Be2Hg2ZnS5 (I-4m2) by DFT-r2SCAN → density 5.471 g/cm³, mean distance to the closest neighbouring atom 2.283 Å, unit cell dimension a 3.729 Å, unit cell dimension c 28.16 Å, Be-site bond length averaged over the 4 nearest neighbours 2.172 Å
Ta2VCo2Ni (C2/m) by DFT-r2SCAN → density 12.55 g/cm³, mean distance to the closest neighbouring atom 2.494 Å, unit cell dimension a 8.107 Å, lattice parameter b 4.864 Å, unit cell dimension c 4.774 Å, β (conventional cell) 124.1 degrees
monoclinic Ga5P2AsBi2 (C2) by DFT-r2SCAN → density 6.050 g/cm³, mean distance to the closest neighbouring atom 2.454 Å, unit cell dimension a 13.01 Å, lattice parameter b 5.841 Å, unit cell dimension c 9.199 Å, β (conventional cell) 134.8 degrees
triclinic SnB2ZrS3O3 (P1) by DFT-r2SCAN → density 3.473 g/cm³, mean distance to the closest neighbouring atom 1.689 Å, unit cell dimension a 5.532 Å, lattice parameter b 5.726 Å, unit cell dimension c 6.926 Å, Sn-site bond length averaged over the 6 nearest neighbours 3.048 Å
tetragonal Al4CuAg2 (P4/mmm) by DFT-r2SCAN → density 5.666 g/cm³, mean distance to the closest neighbouring atom 2.630 Å, unit cell dimension a 4.268 Å, unit cell dimension c 6.229 Å, Ag-site bond length averaged over the 8 nearest neighbours 2.642 Å
monoclinic NiCuGe3O8 (Cm) by DFT-HSE06 → density 5.824 g/cm³, mean distance to the closest neighbouring atom 1.882 Å, unit cell dimension a 9.745 Å, lattice parameter b 5.657 Å, unit cell dimension c 4.917 Å, β (conventional cell) 100.0 degrees
tetragonal PtIr3Si4 (P4/mmm) by DFT-r2SCAN → density 13.70 g/cm³, mean distance to the closest neighbouring atom 2.601 Å, unit cell dimension a 2.825 Å, unit cell dimension c 13.43 Å, average distance from the Si site to the atoms in its nearest-neighbour shell 2.751 Å
rhombohedral RbLuO2 (R-3m) by DFT-HSE06 → density 6.473 g/cm³, mean distance to the closest neighbouring atom 2.341 Å, unit cell dimension a 3.449 Å, unit cell dimension c 21.84 Å, Rb-site bond length averaged over the 2 nearest neighbours 2.540 Å [measured: density 7.6 g/cm³, a = 3.4, c = 19.15 Å (α-NaFeO2 type)]
monoclinic Cd2Ba3Sb4 (C2/m) by DFT-r2SCAN → density 5.840 g/cm³, mean distance to the closest neighbouring atom 3.113 Å, unit cell dimension a 18.09 Å, lattice parameter b 4.902 Å, unit cell dimension c 7.789 Å, β (conventional cell) 112.2 degrees [measured: a = 17.835, b = 4.867, c = 7.684 Å (120 K, X-ray diffraction, on the paper's own axes)]
triclinic TaTi5 (P-1) by DFT-r2SCAN → density 6.697 g/cm³, mean distance to the closest neighbouring atom 2.737 Å, unit cell dimension a 2.854 Å, lattice parameter b 5.453 Å, unit cell dimension c 7.101 Å, Ta-site bond length averaged over the 8 nearest neighbours 2.778 Å
Cs2NaGaF6 (Fm-3m) by DFT-r2SCAN → density 4.805 g/cm³, mean distance to the closest neighbouring atom 2.200 Å, unit cell dimension a 8.676 Å, Ga-site bond length averaged over the 6 nearest neighbours 1.917 Å
trigonal MoHfC (P31m) by DFT-r2SCAN → density 11.33 g/cm³, mean distance to the closest neighbouring atom 2.172 Å, unit cell dimension a 5.420 Å, unit cell dimension c 4.952 Å, Hf-site bond length averaged over the 3 nearest neighbours 2.256 Å